Simulation summary

We ran Boltzmann equation in r2SCAN on YMoO3 (Pnma) (remark: without scattering by spins) and found that its ratio of largest to smallest principal lattice thermal conductivity at 300 K from the phonon Boltzmann equation at the r²SCAN level is 1.24, its r2SCAN BTE phonon thermal conductivity κ_ph in the direction of poorest heat conduction at 300 K is 2.63 W/m·K, its r2SCAN BTE lattice thermal conductivity at 300 K, averaged over x, y and z is 2.86 W/m·K and its r2SCAN orientationally averaged lattice thermal conductivity κ_lat for 20 nm grains at 300 K is 1.98 W/m·K.

We ran Boltzmann equation in r2SCAN on Cu4MnS4 (I-42m) (remark: without scattering by electrons or spins; metallic, and in good metals electrons carry most of the heat; the lattice part leaves out scattering by electrons, so may be too high) and found that its ratio of largest to smallest principal lattice thermal conductivity at 300 K from the phonon Boltzmann equation at the r²SCAN level is 1.10, its r2SCAN BTE phonon thermal conductivity κ_ph in the direction of poorest heat conduction at 300 K is 5.18 W/m·K and its r2SCAN BTE lattice thermal conductivity at 300 K, averaged over x, y and z is 5.52 W/m·K.

When pyrite-type PbO2 (Pa-3) is calculated with Boltzmann equation in r2SCAN (remark: without scattering by electrons), the ratio of largest to smallest principal lattice thermal conductivity at 300 K from the phonon Boltzmann equation at the r²SCAN level is 1.00, the r2SCAN BTE phonon thermal conductivity κ_ph in the direction of poorest heat conduction at 300 K is 4.78 W/m·K and the average κ_L (r2SCAN, 300 K) is 4.8 W/m·K.

When Cd3MnTe4 (Pmm2) is calculated with Boltzmann equation in r2SCAN (remark: without scattering by spins), the ratio of largest to smallest principal lattice thermal conductivity at 300 K from the phonon Boltzmann equation at the r²SCAN level is 1.13, the r2SCAN BTE phonon thermal conductivity κ_ph in the direction of poorest heat conduction at 300 K is 4.56 W/m·K, the r2SCAN BTE lattice thermal conductivity at 300 K, averaged over x, y and z is 4.80 W/m·K and the r2SCAN orientationally averaged lattice thermal conductivity κ_lat for 50 nm grains at 300 K is 1.6 W/m·K.

When Y2MnS4 (Cmc2_1) is calculated with Boltzmann equation in r2SCAN (remark: without scattering by spins), the ratio of largest to smallest principal lattice thermal conductivity at 300 K from the phonon Boltzmann equation at the r²SCAN level is 1.71, the r2SCAN BTE phonon thermal conductivity κ_ph in the direction of poorest heat conduction at 300 K is 1.60 W/m·K and the average κ_L (r2SCAN, 300 K) is 2.06 W/m·K.

When BeTe (F-43m) is calculated with Boltzmann equation in r2SCAN, the ratio of largest to smallest principal lattice thermal conductivity at 300 K from the phonon Boltzmann equation at the r²SCAN level is 1.00, the r2SCAN BTE phonon thermal conductivity κ_ph in the direction of poorest heat conduction at 300 K is 77.79 W/m·K, the mode-averaged phonon linewidth normalized by frequency at 300 K with the r2SCAN meta-GGA is 0.2 % and the r2SCAN BTE lattice thermal conductivity at 300 K, averaged over x, y and z is 77.79 W/m·K.

We ran Boltzmann equation in r2SCAN on Pd2InO4 (I4_1/a) (remark: without scattering by electrons; metallic, and in good metals electrons carry most of the heat; the lattice part leaves out scattering by electrons, so may be too high) and found that its ratio of largest to smallest principal lattice thermal conductivity at 300 K from the phonon Boltzmann equation at the r²SCAN level is 1.56, its r2SCAN BTE phonon thermal conductivity κ_ph in the direction of poorest heat conduction at 300 K is 4.82 W/m·K, its r2SCAN BTE lattice thermal conductivity at 300 K, averaged over x, y and z is 6.60 W/m·K and its r2SCAN orientationally averaged lattice thermal conductivity κ_lat for 20 nm grains at 300 K is 3.22 W/m·K.

We ran Boltzmann equation in r2SCAN on Mg14CdZnO16 (P4/mmm) and found that its ratio of largest to smallest principal lattice thermal conductivity at 300 K from the phonon Boltzmann equation at the r²SCAN level is 1.02, its r2SCAN BTE phonon thermal conductivity κ_ph in the direction of poorest heat conduction at 300 K is 15.60 W/m·K, its mean relative phonon linewidth at 300 K (BTE, r2SCAN) is 1.29 % and its r2SCAN BTE lattice thermal conductivity at 300 K, averaged over x, y and z is 15.72 W/m·K.

We ran Boltzmann equation in r2SCAN on iseite (Mn2Mo3O8) (remark: without scattering by spins) and found that its ratio of largest to smallest principal lattice thermal conductivity at 300 K from the phonon Boltzmann equation at the r²SCAN level is 1.94, its r2SCAN BTE phonon thermal conductivity κ_ph in the direction of poorest heat conduction at 300 K is 6.35 W/m·K and its average κ_L (r2SCAN, 300 K) is 10.33 W/m·K.

We ran Boltzmann equation in r2SCAN on LaMnSbO (P4/nmm) (remark: without scattering by spins) and found that its ratio of largest to smallest principal lattice thermal conductivity at 300 K from the phonon Boltzmann equation at the r²SCAN level is 2.12, its r2SCAN BTE phonon thermal conductivity κ_ph in the direction of poorest heat conduction at 300 K is 3.52 W/m·K and its r2SCAN BTE lattice thermal conductivity at 300 K, averaged over x, y and z is 6.15 W/m·K.

We ran Boltzmann equation in r2SCAN+rVV10 on ordered Mg0.5Zn0.5S (P-4m2) and found that its ratio of largest to smallest principal lattice thermal conductivity at 300 K from the phonon Boltzmann equation at the r²SCAN level is 1.24, its r2SCAN BTE phonon thermal conductivity κ_ph in the direction of poorest heat conduction at 300 K is 15.45 W/m·K, its average frequency-normalised phonon broadening at 300 K from r2SCAN including dispersion interactions is 1.0 % and its r2SCAN BTE lattice thermal conductivity at 300 K, averaged over x, y and z is 17.94 W/m·K.

Experimentally, CdSnAs2 (I-42d) has a thermal conductivity of 4 W/(m K) (chalcopyrite, 300 K). When chalcopyrite CdSnAs2 is calculated with Boltzmann equation in r2SCAN+rVV10 (remark: without scattering by electrons), the ratio of largest to smallest principal lattice thermal conductivity at 300 K from the phonon Boltzmann equation at the r²SCAN level is 1.01, the r2SCAN BTE phonon thermal conductivity κ_ph in the direction of poorest heat conduction at 300 K is 8.06 W/m·K and the r2SCAN BTE lattice thermal conductivity at 300 K, averaged over x, y and z is 8.11 W/m·K.

We ran Boltzmann equation in r2SCAN+rVV10 on In4BiP3 (Amm2) (remark: without scattering by electrons; metallic, and in good metals electrons carry most of the heat; the lattice part leaves out scattering by electrons, so may be too high) and found that its ratio of largest to smallest principal lattice thermal conductivity at 300 K from the phonon Boltzmann equation at the r²SCAN level is 1.38, its r2SCAN BTE phonon thermal conductivity κ_ph in the direction of poorest heat conduction at 300 K is 6.04 W/m·K and its isotropically averaged lattice contribution to the thermal conductivity at 300 K (vdW-corrected r2SCAN) is 6.85 W/m·K.

When Mn7(PO4)6 (P-1) is calculated with Boltzmann equation in r2SCAN (remark: without scattering by spins), the ratio of largest to smallest principal lattice thermal conductivity at 300 K from the phonon Boltzmann equation at the r²SCAN level is 1.95, the smallest principal value of the lattice thermal conductivity tensor at 300 K calculated with the r²SCAN functional is 0.83 W/m·K and the r2SCAN BTE lattice thermal conductivity at 300 K, averaged over x, y and z is 1.25 W/m·K.

We ran Boltzmann equation in r2SCAN on MgBeTe2 (I-42d) and found that its ratio of largest to smallest principal lattice thermal conductivity at 300 K from the phonon Boltzmann equation at the r²SCAN level is 1.14, its r2SCAN BTE phonon thermal conductivity κ_ph in the direction of poorest heat conduction at 300 K is 14.63 W/m·K, its mode-averaged phonon linewidth normalized by frequency at 300 K with the r2SCAN meta-GGA is 0.5 % and its r2SCAN BTE lattice thermal conductivity at 300 K, averaged over x, y and z is 16.02 W/m·K.

We ran Boltzmann equation in r2SCAN on HfMoN2 (Pnma) (remark: without scattering by electrons; metallic, and in good metals electrons carry most of the heat; the lattice part leaves out scattering by electrons, so may be too high) and found that its ratio of largest to smallest principal lattice thermal conductivity at 300 K from the phonon Boltzmann equation at the r²SCAN level is 2.31, its r2SCAN BTE phonon thermal conductivity κ_ph in the direction of poorest heat conduction at 300 K is 9.58 W/m·K and its r2SCAN BTE lattice thermal conductivity at 300 K, averaged over x, y and z is 13.83 W/m·K.

When CdO (Fm-3m) is calculated with Boltzmann equation in r2SCAN (remark: without scattering by electrons), the ratio of largest to smallest principal lattice thermal conductivity at 300 K from the phonon Boltzmann equation at the r²SCAN level is 1.00, the r2SCAN BTE phonon thermal conductivity κ_ph in the direction of poorest heat conduction at 300 K is 11.67 W/m·K and the average κ_L (r2SCAN, 300 K) is 11.67 W/m·K.

We ran Boltzmann equation in r2SCAN on Ti8Al4C3O (P-3m1) (remark: without scattering by electrons; metallic, and in good metals electrons carry most of the heat; the lattice part leaves out scattering by electrons, so may be too high) and found that its ratio of largest to smallest principal lattice thermal conductivity at 300 K from the phonon Boltzmann equation at the r²SCAN level is 2.80, its r2SCAN BTE phonon thermal conductivity κ_ph in the direction of poorest heat conduction at 300 K is 9.78 W/m·K, its r2SCAN BTE lattice thermal conductivity at 300 K, averaged over x, y and z is 21.49 W/m·K and its r2SCAN orientationally averaged lattice thermal conductivity κ_lat for 20 nm grains at 300 K is 7.85 W/m·K.

When Ag2HgSnTe4 (I-42m) is calculated with Boltzmann equation in r2SCAN+rVV10 (remark: without scattering by electrons), the ratio of largest to smallest principal lattice thermal conductivity at 300 K from the phonon Boltzmann equation at the r²SCAN level is 1.04, the r2SCAN BTE phonon thermal conductivity κ_ph in the direction of poorest heat conduction at 300 K is 0.67 W/m·K and the isotropically averaged lattice contribution to the thermal conductivity at 300 K (vdW-corrected r2SCAN) is 0.692 W/m·K.

When Gd3GaO6 (Cmc21) is measured, the thermal conductivity is 3.2 W/(m K) (polycrystal, 98% dense, 295 K, laser flash). We ran Boltzmann equation in r2SCAN on Gd3GaO6 (Cmc2_1) (remark: without scattering by spins) and found that its ratio of largest to smallest principal lattice thermal conductivity at 300 K from the phonon Boltzmann equation at the r²SCAN level is 1.53, its r2SCAN BTE phonon thermal conductivity κ_ph in the direction of poorest heat conduction at 300 K is 4.06 W/m·K and its average κ_L (r2SCAN, 300 K) is 5 W/m·K.

When NbP (I4_1md) is calculated with Boltzmann equation in r2SCAN (remark: without scattering by electrons; metallic, and in good metals electrons carry most of the heat; the lattice part leaves out scattering by electrons, so may be too high), the ratio of largest to smallest principal lattice thermal conductivity at 300 K from the phonon Boltzmann equation at the r²SCAN level is 1.49, the r2SCAN BTE phonon thermal conductivity κ_ph in the direction of poorest heat conduction at 300 K is 38.80 W/m·K and the average κ_L (r2SCAN, 300 K) is 51.4 W/m·K.

When Ho5Pt2Te2 (Cmce) is calculated with Boltzmann equation in r2SCAN (remark: without scattering by electrons; metallic, and in good metals electrons carry most of the heat; the lattice part leaves out scattering by electrons, so may be too high), the ratio of largest to smallest principal lattice thermal conductivity at 300 K from the phonon Boltzmann equation at the r²SCAN level is 1.15, the r2SCAN BTE phonon thermal conductivity κ_ph in the direction of poorest heat conduction at 300 K is 0.98 W/m·K and the r2SCAN BTE lattice thermal conductivity at 300 K, averaged over x, y and z is 1.06 W/m·K.

We ran Boltzmann equation in r2SCAN on antifluorite K2O and found that its ratio of largest to smallest principal lattice thermal conductivity at 300 K from the phonon Boltzmann equation at the r²SCAN level is 1.00, its r2SCAN BTE phonon thermal conductivity κ_ph in the direction of poorest heat conduction at 300 K is 3.88 W/m·K, its mode-averaged phonon linewidth normalized by frequency at 300 K with the r2SCAN meta-GGA is 7.4 % and its r2SCAN BTE lattice thermal conductivity at 300 K, averaged over x, y and z is 3.88 W/m·K.

We ran Boltzmann equation in r2SCAN on Y2MnFeO6 (P2_1/c) (remark: without scattering by electrons or spins) and found that its ratio of largest to smallest principal lattice thermal conductivity at 300 K from the phonon Boltzmann equation at the r²SCAN level is 1.30, its r2SCAN BTE phonon thermal conductivity κ_ph in the direction of poorest heat conduction at 300 K is 3.62 W/m·K and its average κ_L (r2SCAN, 300 K) is 4.08 W/m·K.

When Ca3Zn2P4 (C2/m) is calculated with Boltzmann equation in r2SCAN (remark: without scattering by electrons), the ratio of largest to smallest principal lattice thermal conductivity at 300 K from the phonon Boltzmann equation at the r²SCAN level is 1.54, the r2SCAN BTE phonon thermal conductivity κ_ph in the direction of poorest heat conduction at 300 K is 3.10 W/m·K and the average κ_L (r2SCAN, 300 K) is 3.85 W/m·K.

When Li2EuSiSe4 (I-42m) is calculated with Boltzmann equation in r2SCAN (remark: without scattering by spins), the ratio of largest to smallest principal lattice thermal conductivity at 300 K from the phonon Boltzmann equation at the r²SCAN level is 1.18, the r2SCAN BTE phonon thermal conductivity κ_ph in the direction of poorest heat conduction at 300 K is 1.76 W/m·K and the r2SCAN BTE lattice thermal conductivity at 300 K, averaged over x, y and z is 1.97 W/m·K.

We ran Boltzmann equation in r2SCAN on ordered In0.875Al0.125As (F-43m) and found that its ratio of largest to smallest principal lattice thermal conductivity at 300 K from the phonon Boltzmann equation at the r²SCAN level is 1.00, its r2SCAN BTE phonon thermal conductivity κ_ph in the direction of poorest heat conduction at 300 K is 16.67 W/m·K, its mean relative phonon linewidth at 300 K (BTE, r2SCAN) is 0.80 % and its average κ_L (r2SCAN, 300 K) is 16.7 W/m·K.

When Cu2GeS3 (Cc) is measured, the thermal conductivity is 1.2 W/(m K) (polycrystal, 298 K). We ran Boltzmann equation in r2SCAN on monoclinic Cu2GeS3 (Cc) and found that its ratio of largest to smallest principal lattice thermal conductivity at 300 K from the phonon Boltzmann equation at the r²SCAN level is 1.12, its r2SCAN BTE phonon thermal conductivity κ_ph in the direction of poorest heat conduction at 300 K is 5.69 W/m·K, its mode-averaged phonon linewidth normalized by frequency at 300 K with the r2SCAN meta-GGA is 3.5 % and its r2SCAN BTE lattice thermal conductivity at 300 K, averaged over x, y and z is 6.01 W/m·K.

When In2BiAs (I-42d) is calculated with Boltzmann equation in r2SCAN+rVV10 (remark: without scattering by electrons), the ratio of largest to smallest principal lattice thermal conductivity at 300 K from the phonon Boltzmann equation at the r²SCAN level is 1.01, the r2SCAN BTE phonon thermal conductivity κ_ph in the direction of poorest heat conduction at 300 K is 4.61 W/m·K and the isotropically averaged lattice contribution to the thermal conductivity at 300 K (vdW-corrected r2SCAN) is 4.63 W/m·K.

When Cu2GaTe3 (Cc) is calculated with Boltzmann equation in r2SCAN (remark: without scattering by electrons; metallic, and in good metals electrons carry most of the heat; the lattice part leaves out scattering by electrons, so may be too high), the ratio of largest to smallest principal lattice thermal conductivity at 300 K from the phonon Boltzmann equation at the r²SCAN level is 1.08, the smallest principal value of the lattice thermal conductivity tensor at 300 K calculated with the r²SCAN functional is 13.46 W/m·K and the r2SCAN BTE lattice thermal conductivity at 300 K, averaged over x, y and z is 13.82 W/m·K.

When stannite CuZn2InS4 is calculated with Boltzmann equation in r2SCAN+rVV10, the ratio of largest to smallest principal lattice thermal conductivity at 300 K from the phonon Boltzmann equation at the r²SCAN level is 1.03, the r2SCAN BTE phonon thermal conductivity κ_ph in the direction of poorest heat conduction at 300 K is 13.98 W/m·K, the average frequency-normalised phonon broadening at 300 K from r2SCAN including dispersion interactions is 1.3 % and the r2SCAN BTE lattice thermal conductivity at 300 K, averaged over x, y and z is 14.24 W/m·K.

When Y2SiTe (R-3m) is calculated with Boltzmann equation in r2SCAN (remark: without scattering by electrons; metallic, and in good metals electrons carry most of the heat; the lattice part leaves out scattering by electrons, so may be too high), the ratio of largest to smallest principal lattice thermal conductivity at 300 K from the phonon Boltzmann equation at the r²SCAN level is 1.07, the r2SCAN BTE phonon thermal conductivity κ_ph in the direction of poorest heat conduction at 300 K is 12.70 W/m·K and the average κ_L (r2SCAN, 300 K) is 13.0 W/m·K.